Calculations on HgZn5S5Te [P3m1] with Stillinger-Weber (force field) yield a second-order elastic constant C44 of 19.38 GPa, a Voigt-Reuss-Hill Poisson ratio ν_VRH of 0.425, an aggregate compressional wave velocity VP of 4.485 km/s, a vt (polycrystal) of 1.615 km/s and a θD from elastic constants of 195.1 K.
With MACE-MPA-0 (machine-learned potential), we obtain for VTaN₂ [Pmm2] a formation energy per atom of -1.0 eV/atom.
With MACE-MPA-0 (machine-learned potential), we obtain for GaVO4 [Cmmm] a V/N of 10 Å³ per atom.
Calculations on Ru₆V₇C₈ [P6/m] with PBE yield a lattice parameter a of 9.191 Å and a length of lattice vector c of 2.889 Å.
Calculations on chalcopyrite CdSiP₂ (same cell size and shape as CdSiAs₂) with PBEsol yield a harmonic average of the effective mass of holes over crystal directions of 0.200 m0. In experiments on unstrained CdSiP2 (chalcopyrite, I-42d), the hole mass is 0.7 m_e.
Calculations on Pb₂OFCl [Cmme] with PBE yield a lattice parameter a of 5.835 Å, a lattice parameter b of 12.84 Å, a length of lattice vector c of 5.882 Å, a ρ_calc of 7.308 g/cm³, a nearest-neighbor distance averaged over all atoms of 2.546 Å and a minimum first-shell distance around O of 2.341 Å. In experiments on it, a = 5.729, b = 12.56, c = 5.729 Å (diffraction, on the paper's own axes).
With PBE, we obtain for HfVS4 [P-3m1] a magnetic moment of 0.2 μB/atom.
Calculations on ZnCdSi₂O₆ [R3] with SCAN yield a theoretical direct band gap of 3.783 eV.
Calculations on MgSrO₂ [P4/mmm] with r2SCAN+rVV10 yield a theoretical direct band gap of 2.610 eV.
Calculations on rock salt TiC [Fm-3m] (+2% axial strain along [001] at fixed cross-section) with PBE (remark: without LO-TO splitting) yield a highest optical phonon frequency at Γ of 510 1/cm.
With PBE+U, we obtain for Mn₂Rb₂Sb₂O₇ [Imm2] a V/N of 23 Å³ per atom.
Calculations on a sheet of SnGe3Se4 (+0.8% biaxial strain in its plane) with HSE06@PBE (remark: doubtful) yield a VBM depth below vacuum of 4.8 eV.
With PBEsol, we obtain for Ge7C [P-43m] (+3% biaxial strain in the (001) plane) a ρ_calc of 5.275 g/cm³, a nearest-neighbor distance averaged over all atoms of 2.253 Å, a minimum first-shell distance around C of 2.127 Å, a longest C bond length in the first coordination shell of 2.127 Å and an εzz (z normal to the (001) plane) of -2.653 %.
With PBEsol, we obtain for Cs₂S₃ [Cmc2₁] (under biaxial strain of -1% in the (010) plane) a V/N of 33 Å³ per atom. Measurements on unstrained Cs2S3 (Cmc21) find a volume of 34.21 Å³/atom (diffraction).
With LAK, we obtain for Co₃IrSi₈ [R-3m] (at a pressure of 4 GPa) a DOS within ~0.4 eV of EF of 0.307 states/eV per atom.
With MACE-MPA-0 (machine-learned potential), we obtain for Ru₂LaKSe₆ [P4/mmm] a modulus of rigidity (Hill average) of 11.19 GPa, a Hill Young's modulus EH of 31.78 GPa, a second-order elastic constant C11 of 77.60 GPa, a second-order elastic constant C12 of 54.96 GPa, a second-order elastic constant C13 of 52.78 GPa and a second-order elastic constant C33 of 139.6 GPa.
With PET-OMAD-S (machine-learned potential), we obtain for Ga₂Sc₃N₅ [C2/m] a lowest zone-centre optic mode frequency (negative when imaginary) of 108.3 1/cm.
Calculations on defect chalcopyrite Al₂HgTe₄ with HSE06 yield a theoretical direct band gap of 2.093 eV.
Calculations on Al₂BN₃ [P6₃mc] with PBEsol yield a harmonic average of the effective mass of holes over crystal directions of 0.790 m0.
Calculations on Be₃CS [P3m1] (under biaxial strain of -3.6% in the (0001) plane) with PBE+D3(BJ) yield a lowest zone-centre optic mode frequency (negative when imaginary) of 140.4 1/cm and a direction-averaged optical dielectric constant of 9.030.
With MACE-MPA-0 (machine-learned potential), we obtain for In2GaAlSb4 [Pmm2] (+1% uniaxial strain along [010]) a V/N of 33 Å³ per atom.
Calculations on a free-standing 2D crystal of InCl₃ with r2SCAN yield a VBM depth below vacuum of 8.6 eV.
Calculations on ZrHfO₄ [P-4m2] (under biaxial strain of +1.5% in the (001) plane) with PBEsol yield a theoretical bandgap of 3.9 eV.
With PBE, we obtain for WHfO₄ [I-4m2] a DOS within ~0.2 eV of EF of 0.472 states/eV per atom.